formula  symmetry  system  expt.  functional  remark  result
Sr2Mn2OTe2F2  I4/mmm  -1.5% uniaxial strain along [110], other dimensions held  -  HSE06  -  lowest zone-centre optic mode frequency (negative when imaginary) 72.43 cm^-1
monoclinic SnPbGe₇Si  Cm  -  -  HSE06  -  enthalpy of formation 0.10 eV per atom
hexagonal ScPtIn  P6̄2m  -  -  BEEF-vdW  -  enthalpy of formation -0.85 eV per atom
monoclinic RbCsPb₂As₂  C2/m  -  -  LDA  -  enthalpy of formation -0.36 eV per atom
Heusler VNi₂Sn  -  -  -  PBEsol+SOC  -  density of states N(E) averaged over approximately EF ± 0.2 eV 1.227 states/eV per atom; maximum atom-resolved spin moment 0.660 μB; maximum on-site orbital magnetic moment (absolute value) 0.005 μB
rhombohedral TiMoS₄  R3m  -  -  GFN1-xTB (tight binding)  doubtful: it relaxed to a cell whose proportions differ from the given one's by over 8%  theoretical lowest direct bandgap 0.388 eV
rhombohedral CuGeSbTe  R3m  applied [0001]–[112̄0] shear of +2.4%  -  GGA-PBEsol  without LO-TO splitting  highest-frequency Γ mode without LO–TO splitting 232 cm^-1
cubic Ca₆HfS₈  Fm3̄m  -  -  r²SCAN+D3(BJ)  -  hole eff. mass (directional harmonic avg.) 0.653 m_0
tetragonal LaCuBN  P4/nmm  -  -  mBEEF  -  density of states N(E) averaged over approximately EF ± 0.2 eV 0.416 states/eV per atom
4H-ZnS  P63mc  -2% uniaxial strain along [11-20]  -  r²SCAN  -  strain energy per atom 2.447 meV per atom; stress along the uniaxial loading direction (positive for tension) -2.011 GPa
W2CuPt  P4/mmm  -  -  HSE06  -  V/N 14.5 A^3/atom
orthorhombic AgCuHfSe₃  Cmcm  same cell size and shape as InCuHfSe₃  -  HSE06  -  theoretical lowest direct bandgap 0.791 eV
skippenite (Bi₂Se₂Te)  R3̄m  at 6 gigapascals  Bi2Se2Te (alloy, R-3m) at ambient pressure: band gap = 0.25 eV (ARPES at 10-80 K)  PBEsol+D3(BJ)  -  theoretical lowest direct bandgap 0.413 eV
tetragonal CaCu₂GaSi  I4mm  -  -  GGA-PBEsol  -  B0 89 GPa
monoclinic ScSb₂S₄Br  C2/m  -  -  r²SCAN  -  mean S–neighbor distance (3 nearest neighbors) 2.579 Å
monoclinic Nb₂WMo  C2/m  -  -  HSE06  without LO-TO splitting  highest-frequency Γ mode without LO–TO splitting 263 cm^-1